Q: What does DFT (PBEsol) give for a neutral S vacancy (next to 2 Sn and 1 Ti) in a sheet of TiSn2TaS8 (36-atom cell)?
A: The density of states N(E) averaged over approximately EF ± 0.4 eV is 0.158 states/eV per atom.

Task: estimate the vdW-DF-C09 result for potassium substituting for barium (KBa) in Ba₃Mg₄Zn₄ in I4̄2m, #121 (substituted fraction x = 1/9) (remark: doubtful: it includes the strain energy of another functional's geometry).
Answer: substitution energy E_sub 0.9 eV

Task: estimate the DFT (r2SCAN) result for a neutral missing cadmium atom (VCd) (site 3 of 3) in Cd₃Se₂Te in Fdd2, #43 (24-atom simulation cell) (remark: doubtful: the moment doesn't fit the electron count, so bands are partly filled on this k-mesh).
Answer: total magnetization of the cell 0.503 Bohr magnetons and maximum local spin moment 0.131 Bohr magnetons

Q: What does SevenNet-0 (machine-learned potential) give for a neutral missing cadmium atom (VCd) (site 1 of 2) in Mg₃Cd₂ZnSe₆ in P3m1, #156 (pure-element reservoirs, 48-atom supercell)?
A: The defect formation energy is 2.5 eV.

Task: estimate the AM05 result for a neutral missing arsenic atom (VAs) (5-fold site) in CsMgInAs₂ in C2/m, #12 (pure-element reservoirs, 30-atom supercell) (remark: doubtful: it includes the strain energy of another functional's geometry).
Answer: defect formation energy 2.5 eV

Q: What does hybrid DFT (HSE06) give for a (010)-oriented surface of SrAgBi in Pnma, #62 (9.9 Å slab) (remark: doubtful: it includes the strain energy of another functional's geometry)?
A: The specific surface energy is 0.6 J/m2.

Q: What does DFT (r2SCAN) give for a (110)-oriented surface of CaYAuSn in F4̄3m, #216 (10.3 Å slab)?
A: The theoretical band gap is 0.0 eV.

Task: estimate the mBEEF result for platinum substituting for nickel (PtNi) in Ni₂As in Fm3̄m, #225 (substituted fraction x = 1/16).
Answer: density of states N(E) averaged over approximately EF ± 0.4 eV 0.789 states/eV per atom

Task: estimate the SOGGA result for Co substituting for Ni (site 1 of 2) in TiNi2 in P63/mmc (1 in 24).
Answer: substitution energy E_sub 0.2 eV

Task: estimate the hybrid DFT (HSE06) result for a (100)-oriented surface of Hf₂CuIn in I4/mmm, #139 (4.4 Å slab).
Answer: ionization energy 4.1 eV

Q: What does hybrid DFT (HSE06) give for a (100)-oriented surface of MnCoSn₄ in I422, #97 (12.9 Å slab) (remark: doubtful)?
A: The vacuum work function is 4.2 eV.

Q: What does r2SCAN-L give for Pd2Cu2Sn in C2/m?
A: The density of states N(E) averaged over approximately EF ± 0.4 eV is 0.369 states/eV per atom.

Task: estimate the BEEF-vdW result for TaTiPtAl₃ in P6₃mc, #186.
Answer: reflectance (589 nm) 55.03 %, refractive index n (λ = 589 nm) 3.441, imaginary part of the refractive index at 589 nm 3.299, refractive index n (λ = 193 nm) 1.598 and imaginary part of the refractive index at 193 nm 2.576

In experiments on undoped ScCuO2 (3-layer polytype, R-3m), the optical gap is 3.88 eV (powder, UV-vis absorption spectra).
Q: What does hybrid DFT (HSE06) give for hafnium substituting for copper (HfCu) in delafossite ScCuO₂ in R3̄m, #166 (substituted fraction x = 1/7)?
A: The theoretical largest gap near EF is 1.363 eV, the theoretical energy gap between occupied and unoccupied states is 0.000 eV, the total magnetization of the cell is 1 Bohr magnetons and the maximum local spin moment is 0.210 Bohr magnetons.

Q: What does PBEsol+U give for Sr₂CuZn₂Sb₃ in P6₃/mmc, #194?
A: The theoretical energy gap between occupied and unoccupied states is 0.000 eV.

Q: What does MACE-MPA-0 (machine-learned potential) give for a neutral tin-on-calcium antisite (SnCa) (site 1 of 2) in Ca₂SnBiO₆ in R3, #146 (pure-element reservoirs, 30-atom supercell)?
A: The defect formation energy is 1.5 eV.

Task: estimate the optB88-vdW result for a neutral missing aluminum atom (VAl) in MgPt₂Al in I4/mmm, #139 (pure-element reservoirs, 32-atom supercell) (remark: doubtful: it includes the strain energy of another functional's geometry).
Answer: defect formation energy 1.5 eV

Q: What does DFT (r2SCAN) give for a (112̄0)-oriented surface of SrAlSiH in P3m1, #156 (8.4 Å slab)?
A: The ionization energy is 4.2 eV.

Q: What does revTPSS give for AgBO₂ (silver metaborate) in I4̄2d, #122 (remark: doubtful: it includes the strain energy of another functional's geometry)?
A: The formation energy per atom is -1.4 eV atom⁻¹.

Task: estimate the optPBE-vdW result for Cd substituting for Au in Sr2AuGa4Ge3 in P-4m2 (1 in 4).
Answer: density of states N(E) averaged over approximately EF ± 0.4 eV 0.314 states/eV per atom

Task: estimate the DSH result for TeSeO4 in Ima2.
Answer: theoretical band gap 5.0 eV

Task: estimate the DFT (r2SCAN) result for a (0001)-oriented surface of D019 TiCo₃ (8.2 Å slab) (remark: doubtful).
Answer: vacuum work function 5.0 eV

Task: estimate the DFT-LDA result for ordered Cd₀.₇₅Zn₀.₂₅S₀.₇₅Te₀.₂₅ in Cm, #8 (remark: doubtful: the gap is so narrow that the bands may be inverted).
Answer: electron effective mass m* 0.08 m₀

Q: What does DFT (PBEsol) give for iodine substituting for chlorine (ICl) (12-fold site) in Ba₂SrCl₆ in P6̄2m, #189 (substituted fraction x = 1/36)?
A: The substitution energy E_sub is 1.6 eV.